Calculated properties

formula	space group	case	functional	remark	total magnetic moment per atom [Bohr magnetons per atom]	observed
orthorhombic VNBr	Cmmm	pressure: 6 GPa	PBE	-	0.17	-
monoclinic CaMn3V4O12	Cm	-	PBE+U	-	0.95	-
HfZrVSe6	-	atomically thin sheet, in-plane εxx = εyy = +2%	PBE	-	0.22	-
hexagonal Fe2AsCl	P-6m2	-	PBE	-	0.92	-
ZnNi2O4	Fd-3m	+2% biaxial strain in the (111) plane	PBEsol	-	0.28	-
rhombohedral MnZnO3	R32	(0001) biaxial strain, ε = +3%	PBEsol	-	0.00	-
cubic KMoIn2F6	Fm-3m	-	PBE0@PBE	-	0.30	-
cubic TaMnRuAl	F-43m	under biaxial strain of -1.5% in the (001) plane, other dimensions fixed	LDA	-	0.18	-
rhombohedral Cr2Te3 (chromium(III) telluride)	R-3	(11-20) biaxial strain, ε = -1%	PBEsol	-	1.21	unstrained CrTe1.5 (alloy, P-31c): saturation moment per atom = 0.72 μB (5 K, magnetisation isotherm)
cubic Ba2SrIrO6	Fm-3m	-	PBEsol	not the ground state	0.27	-
rhombohedral RuCo	R-3m	-	PBEsol	not the ground state	0.55	-
monoclinic CaFe4O7	C2/c	-	r2SCAN	-	0.00	-
tetragonal CoFe2Pt	P4/mmm	lattice fixed to that of RuFe2Pt	AM05	-	0.00	-
orthorhombic FeNiSi	Pnma	-	PBE	-	0.59	-
monoclinic Na4Co3O6	Cm	-	PBE+U	-	0.54	-
rhombohedral K4PtNi	R-3m	[1-100] axis strained uniaxially by +2%	LDA (VWN)	-	0.01	-
tetragonal Ti2NiSi	I-4m2	lattice fixed to that of Mn2NiSi	revPBE	-	0.00	-
IrRuCl6	-	sheet, +2% uniaxial strain along a shortest lattice vector	LDA (VWN)	-	0.12	-
orthorhombic Sr2Mn2O5	Pbam	(010) biaxial strain, ε = +1.5%	PBEsol	not the ground state	0.89	-
Cr3Fe3Ge2	Amm2	+1.5% shear strain between [100] and [010]	PBEsol	-	0.77	-
Ba5CoCr4O14	P-3m1	-	r2SCAN	-	0.38	-
monoclinic Co2MnO5	C2/c	-	PBE+U	-	0.00	-
cubic Ni2MnSi	Fm-3m	-	PBEsol	-	0.92	-
tetragonal Pb2TiTaO6	P4/mmm	lattice fixed to that of Pb2HfTaO6	PBEsol	-	0.07	-
cementite (Fe3C)	Pnma	+1% uniaxial strain along [001]	PBE	-	1.42	unstrained Fe3C (cementite, Pnma): saturation moment per atom = 1.2 μB (291 K, average per Fe atom at 18 C)
sidorenkite (Na3MnCPO7)	-	[010] axis strained uniaxially by +0.8%	mBJ	-	0.38	-
FePtAuNi	Pmmm	at 8 GPa	PBE	-	0.00	-
MnFeAs	P-62m	+1.5% biaxial strain in the (10-10) plane	PBEsol	-	1.50	-
hexagonal CoPt	P63/mmc	magnetic moments reversed on every other (0001) plane	LDA	-	0.00	CoPt (tetragonal, P4/mmm): saturation moment per atom = 1.18 μB (low temperature)
tetragonal SrCoSeO2	P4/mmm	-	PBEsol	-	0.00	-
orthorhombic YFe2Al10	Cmcm	-	PBE	-	0.00	-
monoclinic Fe2GaP	P21	(001) biaxial strain, ε = +3%	PBEsol	-	0.50	-